Computed values

rock salt CsCl; GGA-PBEsol (remark: without LO-TO splitting); maximum zone-center phonon frequency (no LO-TO splitting) 98 cm⁻¹; vs measured: CsCl (Pm-3m): highest zone-centre phonon = 101 cm⁻¹ (film, far-infrared transmission)
LiAg2Al (No. 225); PET-OMAD-S (machine-learned potential) (remark: without LO-TO splitting); maximum zone-center phonon frequency (no LO-TO splitting) 366 cm⁻¹
NbV (No. 221); PET-OMat-S (machine-learned potential) (remark: without LO-TO splitting); maximum zone-center phonon frequency (no LO-TO splitting) 233 cm⁻¹
RuRhAgAl (No. 216); GGA-PBEsol (remark: without LO-TO splitting); maximum zone-center phonon frequency (no LO-TO splitting) 272 cm⁻¹
CaCdC2O6 (No. 148); PET-OMAD-S (machine-learned potential) (remark: without LO-TO splitting); maximum zone-center phonon frequency (no LO-TO splitting) 1391 cm⁻¹
MgZnSe2 (No. 156), +2% (0001) biaxial strain; GGA-PBEsol (remark: without LO-TO splitting); maximum zone-center phonon frequency (no LO-TO splitting) 284 cm⁻¹
Y2ScInN4 (R-3m); PET-OMat-S (machine-learned potential) (remark: without LO-TO splitting); maximum zone-center phonon frequency (no LO-TO splitting) 576 cm⁻¹
Cd2HgSeTe2 (No. 119); GGA-PBEsol (remark: without LO-TO splitting); maximum zone-center phonon frequency (no LO-TO splitting) 166 cm⁻¹
SrAl2Ga2 (P-3m1); GGA-PBEsol (remark: without LO-TO splitting); maximum zone-center phonon frequency (no LO-TO splitting) 260 cm⁻¹
ScAgS2 (P3m1); GGA-PBEsol (remark: without LO-TO splitting); maximum zone-center phonon frequency (no LO-TO splitting) 356 cm⁻¹
Nb3MoN4 (No. 187); r²SCAN (remark: without LO-TO splitting); maximum zone-center phonon frequency (no LO-TO splitting) 662 cm⁻¹
antifluorite Na2Se; PET-OMAD-S (machine-learned potential) (remark: without LO-TO splitting); maximum zone-center phonon frequency (no LO-TO splitting) 173 cm⁻¹
anatase TiO2, at 4.5 GPa; Buckingham (force field) (remark: without LO-TO splitting); maximum zone-center phonon frequency (no LO-TO splitting) 858 cm⁻¹; vs measured: TiO2 (anatase, I41/amd) at ambient pressure: highest zone-centre phonon = 639 cm⁻¹ (powder, Raman)
GaCu2 (No. 139); GGA-PBEsol (remark: without LO-TO splitting); maximum zone-center phonon frequency (no LO-TO splitting) 199 cm⁻¹
antifluorite Be2C; GGA-PBEsol (remark: without LO-TO splitting); maximum zone-center phonon frequency (no LO-TO splitting) 708 cm⁻¹
NaInO2 (No. 166); PET-OMAD-S (machine-learned potential) (remark: without LO-TO splitting); maximum zone-center phonon frequency (no LO-TO splitting) 465 cm⁻¹